Calculated properties

1. Ni<sub>3</sub>Fe<sub>2</sub>Mn<sub>2</sub> (R3m): DFT-r2SCAN average DOS within approximately ±0.2 eV of the Fermi level 0.741 states/eV per atom, spin polarisation of the electronic states near the Fermi level -31.92 %, maximum site-projected spin moment 2.995 Bohr magnetons
2. Co<sub>3</sub>Sr<sub>2</sub>O<sub>5</sub> (Cmmm): PET-OMat-S (machine-learned potential) arithmetic mean of the Voigt and Reuss shear moduli 39.96 GPa, Hill-averaged Young's modulus 104.8 GPa, Hill-averaged Poisson ratio 0.311, longitudinal wave velocity of the polycrystalline aggregate 5.342 km s⁻¹, transverse elastic wave velocity in the polycrystal 2.797 km s⁻¹, θ<sub>D</sub> from the mean sound velocity 386.1 K
3. In<sub>5</sub>P<sub>4</sub>As (R-3m): r²SCAN+SOC (remark: doubtful) average DOS within approximately ±0.2 eV of the Fermi level 0.444 states/eV per atom
4. MoP2 (Cmc21), +1.6% biaxial strain in the (001) plane: DFT-r2SCAN average DOS within approximately ±0.2 eV of the Fermi level 0.174 states/eV per atom, E(ε) − E(0) 8.822 meV atom⁻¹, mean in-plane normal stress in the tension-positive convention 5.805 GPa
5. Co<sub>6</sub>Mn<sub>5</sub>Ge (Immm): PBEsol+DMFT calculated band gap E<sub>g</sub> 0.00 eV
6. Mg6ZnGa2 (P-62m): MS2 average DOS within approximately ±0.2 eV of the Fermi level 0.456 states/eV per atom
7. AlNiFe<sub>2</sub>C (P4/mmm): DFT-PBEsol magnetization M 0.38 μB per atom
8. AlAg<sub>2</sub>AuSc<sub>4</sub> (R-3m): DFT-r2SCAN E<sub>form</sub> -0.51 eV per atom
9. C<sub>5</sub>H<sub>5</sub>BrClN (Pca2<sub>1</sub>), external pressure of 0.5 GPa: r²SCAN+D3(BJ) a-axis length 14.17 Å, cell length b 4.220 Å, c 10.38 Å, density ρ 2.081 g/cc, mean NN distance 1.223 Å, shortest H–X distance (X in the first shell) 1.069 Å [lab value: C5H5BrClN (Pca21): a = 14.274, b = 4.44, c = 10.581 Å (297 K, X-ray diffraction, on the paper's own axes)]
10. InAu<sub>2</sub>Zr<sub>3</sub> (P4/mmm), [001] axis strained uniaxially by +1%: r²SCAN-L calculated band gap E<sub>g</sub> 0.00 eV
11. AlIn<sub>2</sub>AsSb<sub>2</sub> (F222), [001] axis strained uniaxially by +3%: BEEF-vdW calculated band gap E<sub>g</sub> 0.00 eV
12. Cu<sub>2</sub>Ta (I4/mmm): DFT-HSE06 B<sub>0</sub> 157 GPa
13. Fe5Si (P-3m1), +0.5% biaxial strain in the (0001) plane: DFT-PBEsol (0001) out-of-plane strain -0.307 %
14. zinc-blende strontia: DFT-HSE06 (remark: doubtful: two programs disagree under PBEsol) calculated band gap E<sub>g</sub> 3.87 eV [lab value: SrO (Fm-3m): band gap 6.0 eV]
15. NiAs-type BaO (P63/mmc): DFT (LDA) average volume per atom 19.6 Å³/atom
16. CoUAs<sub>2</sub> (P4/nmm): DFT (LDA) (remark: doubtful) magnetization M 0.02 μB per atom [lab value: net moment 0.45 μB/atom (roughly)]